Simulation summary

| Formula | Space group | System | Functional | Remark | Result | measured |
|---|---|---|---|---|---|---|
| RuRhCo2 | Cmmm, no. 65 | (001) in-plane biaxial strain of -0.8% | r2SCAN+rVV10 | - | net magnetic moment μ 1.54 Bohr magnetons per atom | - |
| Ag2Mg2CO | R3m | +0.8% biaxial strain in the (0001) plane | SevenNet-l3i5 (machine-learned potential) | - | strain energy per atom 0.772 meV per atom; mean in-plane stress σ_∥ (positive = tensile) 0.954 GPa | - |
| InGaZnO4 | R3m | +1.6% biaxial strain in the (0001) plane, other dimensions held | r2SCAN+rVV10 | - | electron band mass 0.21 mₑ | unstrained InGaZnO4 (amorphous): electron mass 0.34 m_e |
| cubic barium titanium oxide | - | pressure 4 GPa, Pm-3m symmetry before optimization | rigid-ion Morse (force field) | - | compression modulus 181 GPa | BaTiO3 (cubic perovskite, Pm-3m) at ambient pressure: bulk modulus 200 GPa |
| CaSc2FeO6 | R-3, no. 148 | fixed CaLa2FeO6 cell | GGA-PBEsol | - | average nearest-neighbor distance ⟨d_NN⟩ 2.023 Å; average Sc-site bond length (6 nearest neighbors) 2.168 Å | - |
| GeBi2SeTe3 | Imm2, no. 44 | - | GGA-PBEsol | - | mass per unit volume 7.106 g/cm3; average nearest-neighbor distance ⟨d_NN⟩ 2.828 Å; a-axis lattice constant 6.000 Å; b lattice parameter 6.118 Å; cell parameter along the c axis 12.13 Å; average Bi-site bond length (6 nearest neighbors) 3.073 Å | - |
| CdHg4ZnS6 | Cm, no. 8 | - | r²SCAN | - | electron band mass 0.06 mₑ | - |
| Cd3Hg3S5Se | Cm | - | PET-OMat-S (machine-learned potential) | - | V/N 27.2 Å³/atom | - |
| rock-salt strontium monoselenide | - | - | PBE0 | - | calculated bandgap 4.13 eV | band gap 3.81 eV (single crystal, optical spectra) |
| strontiofluorite (strontium difluoride) | - | - | GGA-PBE | without LO-TO splitting | highest Γ-point phonon frequency 273 1/cm | highest zone-centre phonon 383 cm⁻¹ (fluorite, 300 K) |
| TaWC2 | P4/mmm | on the lattice of TaNbC2 | GGA-PBE | - | compression modulus 296 GPa | - |
| Mn2Sb2O5 | P-3m1 | - | DFT-LDA | doubtful | density of states within about 0.2 eV of the Fermi energy 0.112 states/eV per atom; near-E_F spin polarization 73.83 % | - |
| Ag4CuNiSn2 | Pmm2, no. 25 | - | MACE-MPA-0 (machine-learned potential) | - | lowest zone-centre optic mode frequency (negative when imaginary) 34.89 1/cm | - |
| SnGe7 | P3m1, no. 156 | - | GGA-PBE | - | second-order elastic constant C44 32.54 GPa | - |
| InGa3N4 | P3m1, no. 156 | - | GFN1-xTB (tight binding) | - | V/N 13.9 Å³/atom | - |
| indium metal | Fm-3m, no. 225 | - | DFT-LDA | - | V/N 24.8 Å³/atom | In (I4/mmm): volume 26.02 Å³/atom (diffraction) |
| Al3GaO6 | Cm, no. 8 | (010) in-plane biaxial strain of -3% | GGA-PBEsol | - | electron band mass 0.36 mₑ | - |
| Ti3CoNi4Si4 | Pm, no. 6 | - | r²SCAN | - | density of states within about 0.4 eV of the Fermi energy 0.673 states/eV per atom | - |
| Nb2Ru3Co3 | P-4m2, no. 115 | [100] axis strained uniaxially by +1% | GGA-PBE | - | density of states within about 0.2 eV of the Fermi energy 1.061 states/eV per atom | - |
| CoPtNi | Imm2 | +1.5% uniaxial strain along [100] | EAM (force field) | - | strain energy per atom 1.234 meV per atom; uniaxial tensile stress (negative in compression) 2.111 GPa | - |
| Ti2MoN3 | I4/mmm, no. 139 | pressure: 8 GPa | GGA-PBEsol | - | V/N 9.3 Å³/atom | - |
| Hf2CN | R-3m, no. 166 | (0001) in-plane biaxial strain of +1% | LAK | - | density of states within about 0.2 eV of the Fermi energy 0.203 states/eV per atom; Fermi velocity averaged over the Fermi surface 9.700 10⁵ m/s | - |
| BaPbZr2O6 | Pmm2, no. 25 | [001] axis strained uniaxially by +0.5% | GGA-PBEsol | - | electron band mass 0.61 mₑ | - |
| In4Se3S | P3m1, no. 156 | (0001) in-plane biaxial strain of +2% | HSE | - | calculated bandgap 0.77 eV | - |
| lutetium orthoniobate | P-4m2, no. 115 | pressure: 5 GPa | LAK | - | calculated min. direct gap 2.736 eV | - |
| BaSO4 | F-43m | - | GGA-PBEsol | - | compression modulus 50 GPa | BaSO4 (barite): bulk modulus 55 GPa (298 K, adiabatic, isotropic average) |
| zirconium silicon sulfide | P4/nmm, no. 129 | +1% (001) biaxial strain, out-of-plane dimension fixed | DFT-LDA | - | calculated bandgap 0.00 eV | unstrained ZrSiS (tetragonal layered, P4/nmm): band gap 0 eV (metallic, no gap) |
| TiMoSi4 | Amm2 | +2.4% biaxial strain in the (100) plane | GGA-PBEsol | - | a-axis lattice constant 3.490 Å; b lattice parameter 3.542 Å; cell parameter along the c axis 13.81 Å; mass per unit volume 4.984 g/cm3; average nearest-neighbor distance ⟨d_NN⟩ 2.492 Å; shortest center-to-vertex distance in the Mo coordination polyhedron 2.596 Å | - |
| Re3Te2Se2Br | - | two-dimensional (2D) nanosheet, biaxially strained in plane by +1% | GGA-PBEsol | - | ionization energy 5.98 eV | - |
| niobia | Cmmm, no. 65 | - | GGA-PBE | - | V/N 14.1 Å³/atom | Nb2O5 (C2/c): volume 11.91 Å³/atom (diffraction) |
| Si2GeSn | Pm, no. 6 | (010) in-plane biaxial strain of +3% | GGA-PBE | - | a-axis lattice constant 7.346 Å; b lattice parameter 4.060 Å; cell parameter along the c axis 7.381 Å; mass per unit volume 3.955 g/cm3; average nearest-neighbor distance ⟨d_NN⟩ 2.489 Å; shortest center-to-vertex distance in the Si coordination polyhedron 2.416 Å | - |
| SnSi2CGe2 | P3m1, no. 156 | - | GGA-PBEsol | doubtful: the cell's symmetry or starting geometry may have kept it from a lower structure | heat of formation 0.47 eV/atom | - |